Calculated properties

* GaAl3As4 (Cm), Ge substituting for Ga (site 1 of 2), 1 in 4: r²SCAN0 (remark: doubtful) computed maximum gap around the Fermi energy 1.276 eV, total magnetization of the cell 0.000 Bohr magnetons, highest spin magnetic moment among all atomic sites 0.000 Bohr magnetons [experiment: undoped Ga0.25Al0.75As (alloy, F-43m): band gap 2.0 eV (300 K, indirect, Schottky barrier photoresponse)]
* GeSe2 (C2/m): r²SCAN+rVV10 computed maximum gap around the Fermi energy 1.154 eV, computed occupied-unoccupied gap 1.154 eV [experiment: GeSe2 (amorphous): optical gap 2.2 eV (optical absorption)]
* SnSi5N8 (Pm), Ge substituting for Si (site 5 of 5), 1 in 10: r²SCANh computed maximum gap around the Fermi energy 4.244 eV, computed occupied-unoccupied gap 4.244 eV
* K2AuP (Cmcm), Se substituting for P, 1 in 8: DD-r²SCANH computed maximum gap around the Fermi energy 0.924 eV, total magnetization of the cell 1 Bohr magnetons, highest spin magnetic moment among all atomic sites 0.060 Bohr magnetons
* MgY2Te4 (I41/amd): DFT-HSE06 computed maximum gap around the Fermi energy 1.273 eV, computed occupied-unoccupied gap 1.273 eV
* Ga2SiS (I-42d), In_Ga center, on 1 of 20 sublattice sites: HISS computed maximum gap around the Fermi energy 2.337 eV, computed occupied-unoccupied gap 2.337 eV
* MgVO3 (Cmcm), Nb_V center, on 1 of 8 sublattice sites: HISS (remark: doubtful) computed maximum gap around the Fermi energy 2.663 eV
* Fe2ZrO5 (Cmcm), neutral O_i center, periodic cell with 48 atoms: DFT-PBEsol computed maximum gap around the Fermi energy 0.386 eV, computed occupied-unoccupied gap 0.386 eV
* 6H hexagonal perovskite Ba3SrTa2O9, neutral Sr_Ba center (12-fold site), periodic cell with 30 atoms: DFT-HSE06 computed maximum gap around the Fermi energy 5.259 eV, computed occupied-unoccupied gap 5.259 eV
* VGaO3 (P63/mmc), In_Ga center, on 1 of 8 sublattice sites: DFT-HSE06 (remark: doubtful) computed maximum gap around the Fermi energy 2.044 eV
* BeZn3Te4 (P3m1), Cl_Te center (site 3 of 4), on 1 of 16 sublattice sites: DFT-HSE06 computed maximum gap around the Fermi energy 1.442 eV, computed occupied-unoccupied gap 0.000 eV
* TiFeTe (F-43m), S_Te center, on 1 of 16 sublattice sites: HISS computed maximum gap around the Fermi energy 1.954 eV, computed occupied-unoccupied gap 1.954 eV
* ordered CdSe0.4Te0.6 (Cm), I_Se center, on 1 of 6 sublattice sites: DFT-HSE06 (remark: doubtful: the k-mesh, or the interpolation on it, may be too coarse) computed maximum gap around the Fermi energy 1.225 eV [experiment: undoped CdSe0.4Te0.6 (alloy): band gap 1.32 eV (minimum of gap versus composition)]
* NaBe4As3 (P4/mmm), neutral V_As center (4-fold site), periodic cell with 64 atoms: DFT-r2SCAN computed maximum gap around the Fermi energy 0.690 eV, computed occupied-unoccupied gap 0.000 eV
* ordered In0.125Ga0.625Al0.25N (P-4m2), O_N center (next to 1 Al and 3 Ga), on 1 of 16 sublattice sites: MGGAC computed maximum gap around the Fermi energy 2.301 eV, computed occupied-unoccupied gap 0.000 eV
* BeCdSe2 (I-42d): evGW@r²SCAN computed maximum gap around the Fermi energy 2.969 eV, computed occupied-unoccupied gap 2.969 eV
* AgFeS2O8 (C2/m): HISS (remark: not the ground state) computed maximum gap around the Fermi energy 3.234 eV, computed occupied-unoccupied gap 3.234 eV, highest spin magnetic moment among all atomic sites 4.288 Bohr magnetons
* wurtzite-stannite Cu2ZnGeS4 (Pmn21), P substituting for S (site 1 of 3), 1 in 16: SOGGA11 computed maximum gap around the Fermi energy 0.503 eV, computed occupied-unoccupied gap 0.000 eV [experiment: undoped Cu2ZnGeS4 (orthorhombic, Pmn21): band gap 2.1 eV]
* GaAl6P7 (R3), neutral V_Al center (site 2 of 2), periodic cell with 28 atoms: DFT-HSE06 computed maximum gap around the Fermi energy 1.137 eV, computed occupied-unoccupied gap 0.903 eV, total magnetization of the cell 3 Bohr magnetons, highest spin magnetic moment among all atomic sites 0.296 Bohr magnetons
* GeBi4STe6 (P-3m1): PBEsol0 computed maximum gap around the Fermi energy 1.290 eV, computed occupied-unoccupied gap 1.290 eV
* Zn6S3SeTe2 (P1): DFT-HSE06 computed maximum gap around the Fermi energy 1.878 eV, computed occupied-unoccupied gap 1.878 eV
* Ag2SeO3 (P21/c), P substituting for O (site 3 of 3), 4.17% P: DSH computed maximum gap around the Fermi energy 1.985 eV, computed occupied-unoccupied gap 1.434 eV, total magnetization of the cell 1 Bohr magnetons, highest spin magnetic moment among all atomic sites 0.239 Bohr magnetons [experiment: undoped Ag2SeO3 (P21/c): band gap 3.72 eV (powder, diffuse reflectance)]
* RbNaSe (P4/nmm), neutral Na_Rb center, periodic cell with 24 atoms: DFT-r2SCAN computed maximum gap around the Fermi energy 2.384 eV, computed occupied-unoccupied gap 2.384 eV
* tetragonal scheelite BiVO4, Zr_V center, on 1 of 4 sublattice sites: DFT-r2SCAN computed maximum gap around the Fermi energy 2.021 eV, computed occupied-unoccupied gap 0.000 eV